DFT results

Compound & Symmetry & System & experiment & Method & Remark & Result \\
\hline
IrNaRbF6 & P312, #149 & - & - & HSE06 & - & frequency of the lowest Γ-point optical mode (negative values denote imaginary frequencies) -96.37 cm-1 \\
FeCo3Ni2 & Amm2 & - & - & HSE06 & - & magnetic moment 1.70 Bohr magnetons per atom \\
ordered MgS0.2Se0.2Te0.6 & R3m, #160 & - & - & PBEsol & - & calculated direct band gap 1.577 eV \\
PbGe2S3 & P2_1/m, #11 & - & - & PBEsol & - & volume 21.5 Å^3/atom \\
Rh2V & I4/mmm, #139 & on the lattice of CrRh2 & - & AM05 & - & density of states N(E) averaged over approximately EF ± 0.2 eV 1.107 states/eV per atom; average electron speed at the Fermi level 4.205 10⁵ m/s \\
Ni2Pt3Fe & P1, #1 & Cm order & - & HSE06 & - & magnetic moment 1.10 Bohr magnetons per atom \\
BiSn3InCu3 & Pmm2, #25 & at 4.5 GPa & - & PBEsol & doubtful: the k-mesh, or the interpolation on it, may be too coarse & density of states N(E) averaged over approximately EF ± 0.2 eV 0.349 states/eV per atom \\
ZnInPTe & R3m & - & - & CAM-B3LYP & - & volume 27.0 Å^3/atom \\
ZnPd2PtSc4 & R-3m, #166 & - & - & r2SCAN & - & volume 18.0 Å^3/atom \\
LuF3 & Pm-3m, #221 & +2.4% uniaxial strain along [001] & unstrained LuF3 (Pnma): electronic permittivity = 2.529 (along a, 295 K, polarized infrared reflectance), refractive index = 1.525 (at 589 nm, only one index listed) & PBEsol & - & frequency of the lowest Γ-point optical mode (negative values denote imaginary frequencies) 97.27 cm-1; ⟨ε∞⟩ 2.021; direction-averaged n(0) 1.422; birefringence (ne − no) 0.003 \\
Cd4BeS5 & I-4, #82 & +2.25% biaxial strain in the (001) plane & - & HSE06 & - & out-of-plane strain normal to (001) -2.916 % \\
monoclinic Cu2SiS3 & Cc & - & - & PET-MAD-S 1.6 (machine-learned potential) & - & volume 17.4 Å^3/atom \\
ordered Ga0.125Al0.875Sb0.25As0.75 & Pm, #6 & - & - & PBEsol & - & ΔHf -0.32 eV per atom \\
BiNiAu6 & P4/mmm, #123 & - & - & PBEsol & without LO-TO splitting & maximum zone-center phonon frequency (no LO-TO splitting) 160 cm-1 \\
Ni4CoY2Si3 & P-4m2, #115 & +1% uniaxial strain along [100] & - & r2SCAN & - & volume 14.8 Å^3/atom \\
Pt2CoSc3 & P4/mmm, #123 & +1.5% biaxial strain in the (001) plane & - & SCAN & doubtful & spin polarization ratio near the Fermi energy 27.04 %; largest on-site spin moment 1.418 μ_B \\
Ni3Ir8 & C2/m, #12 & at 2.5 GPa & - & r2SCAN & - & volume 13.3 Å^3/atom \\
ordered YAs0.5Sb0.5 & P-3m1, #164 & - & - & SOGGA & doubtful: it includes the strain energy of another functional's geometry & ΔE relative to the P63/mmc configuration 36.84 meV/atom \\
SeO2 & Pmc2_1, #26 & +1% biaxial strain in the (010) plane & - & DSH & - & calculated energy gap 6.41 eV \\
Sc2O3 & Pbca, #61 & - & Sc2O3 (Ia-3): density = 3.86 g/cm³ (calculated theoretical (pore-free) density) & HSE06 & - & a-axis lattice constant 5.326 Å; b 5.551 Å; length of lattice vector c 15.46 Å; ρ 4.007 g cm⁻³; average nearest-neighbor distance ⟨dNN⟩ 2.060 Å; shortest center-to-vertex distance in the O coordination polyhedron 2.048 Å \\
VInF6 & Fm-3m, #225 & - & - & PET-OMat-S (machine-learned potential) & - & frequency of the lowest Γ-point optical mode (negative values denote imaginary frequencies) -52.69 cm-1 \\
CoPt5 & C2/m & at 16 GPa & - & r2SCAN & - & longitudinal wave speed cL in a polycrystal 4.798 km/s; transverse sound velocity vt of the polycrystalline aggregate 2.254 km/s; θD from elastic constants 313.6 K \\
GdSCl & P4/nmm, #129 & - & - & r2SCAN & - & volume 21.5 Å^3/atom \\
SnHf3O8 & P-4m2, #115 & - & - & PBEsol & - & calculated direct band gap 2.633 eV \\
Al3Cu2CoHfScLi & Pm, #6 & - & - & r2SCAN & - & bulk modulus 104 GPa \\
PtZr3S2Se6 & P2/m, #10 & - & - & optB88-vdW & - & calculated energy gap 0.22 eV \\
Pd3Y2Zn & P4/mmm, #123 & -1% biaxial strain in the (001) plane & - & SG4 & doubtful: the k-mesh, or the interpolation on it, may be too coarse & density of states N(E) averaged over approximately EF ± 0.2 eV 0.507 states/eV per atom; strain energy 2.173 meV/atom; direction-averaged in-plane stress σip (positive for tension) -1.026 GPa \\
SmSF & P4/nmm, #129 & - & band gap = 2.53 eV (optical absorption edge) & PBEsol+SOC & - & calculated energy gap 0.00 eV \\
Pb6SSeTe4 & Cm, #8 & -3% biaxial strain in the (100) plane & - & PBE0 & - & calculated direct band gap 1.568 eV \\
In6ScCa & P4/mmm, #123 & - & - & TPSS & doubtful: it includes the strain energy of another functional's geometry & ΔHf -0.34 eV per atom \\
Sc3HfN4 & Cmmm & -3% uniaxial strain along [001] & - & optB88-vdW & - & calculated energy gap 0.00 eV \\
AuTa4C2As & P-6m2, #187 & -0.8% biaxial strain in the (0001) plane & - & PET-MAD-S 1.6 (machine-learned potential) & - & strain energy 1.223 meV/atom; direction-averaged in-plane stress σip (positive for tension) -1.672 GPa \\